crystal & space group & case & measured & method & remark & result \\
\hline
α-NaAlO2 & R-3m & - & NaAlO2 (Pna21): refractive index = 1.566 (at 589 nm) & r²SCAN & - & softest optical mode frequency at q = 0 (negative if unstable) 208.4 cm-1; mean clamped-ion dielectric constant 2.785; zero-frequency electronic refractive index (directional average) 1.669; optical birefringence (extraordinary minus ordinary) -0.057 \\
rhombohedral PdFe & R-3m, No. 166 & - & PdFe (alloy, Fm-3m): saturation moment per atom = 1.685 μB (magnetic induction) & revTPSS & - & magnetic moment 1.59 μ_B/atom \\
orthorhombic copper peroxide & Cmcm, No. 63 & - & CuO2 (Fmmm): volume = 18.93 Å³/atom (diffraction) & vdW-DF & - & cell volume per atom 10.1 Å³/atom \\
orthorhombic CrFeRh2 & Pmmm, No. 47 & - & - & r²SCAN & - & density of states within about 0.4 eV of the Fermi energy 1.046 states/eV per atom; electron spin polarization in an energy window around E_F 2.95 %; maximum atom-resolved spin moment 3.083 μ_B \\
rhombohedral aluminum hydride & R-3c, No. 167 & -1% uniaxial strain along [0001] & - & GGA-PBEsol & - & electron effective mass m* 0.30 m0 \\
hexagonal K5AgS3 & P-62m, No. 189 & - & - & r²SCAN & - & calculated E_g 1.50 eV \\
Ni4SiGeO8 & F-43m & -4.5% biaxial strain in the (001) plane, other dimensions held & - & rigid-ion Morse (force field) & - & E_strain 64.00 meV per atom; ⟨σ_∥⟩ (tension positive) -26.28 GPa \\
monoclinic TiNb2TaO8 & Pm, No. 6 & +1.6% biaxial strain in the (010) plane, other dimensions held & - & GGA-PBEsol & - & density of states within about 0.4 eV of the Fermi energy 0.497 states/eV per atom; E_strain 8.142 meV per atom; ⟨σ_∥⟩ (tension positive) 7.357 GPa \\
NiPtO4 & - & sheet, +1% biaxial strain in its plane & - & GGA-PBE & - & ionization potential 7.54 eV \\
AlB2-type magnesium diboride & - & - & density = 2.57 g/cm³, a = 3.082, c = 3.522 Å (300 K, powder X-ray diffraction) & r²SCAN & - & ρ 2.671 g/cm3; average nearest-neighbor distance ⟨d_NN⟩ 2.010 Å; lattice parameter a 3.064 Å; unit-cell parameter c 3.512 Å; ⟨d⟩ from the Mg site to its 12 NNs 2.493 Å \\
delafossite CuTaN2 & R-3m & -3% uniaxial strain along [1-100], other dimensions held & - & r²SCAN & - & calculated direct band gap 0.868 eV \\
monoclinic zirconium disulfide & P2_1/c, No. 14 & -1.6% biaxial strain in the (010) plane & - & GFN1-xTB (tight binding) & - & hole effective mass (harmonic mean over directions) 0.766 m0; E_strain 2.269 meV per atom; ⟨σ_∥⟩ (tension positive) -1.061 GPa \\
Cu3TeS3Cl & R3m & -0.5% biaxial strain in the (11-20) plane & - & GGA-PBE & - & E_strain 0.312 meV per atom; ⟨σ_∥⟩ (tension positive) -0.488 GPa \\
orthorhombic CdHgZnSe3 & Imm2, No. 44 & - & - & r²SCAN & - & E_f -0.59 eV/atom \\
HfSn3Se6S2 & - & sheet, -1.5% biaxial strain in its plane & - & GGA-PBE & doubtful: the gap is so narrow that the bands may be inverted & hole effective mass (harmonic mean over directions) 0.391 m0 \\
fcc thallium & - & +4.5% shear strain between [001] and [110] & - & GGA-PBE & - & density of states within about 0.2 eV of the Fermi energy 0.533 states/eV per atom; ⟨v_F⟩ 11.60 10⁵ m/s \\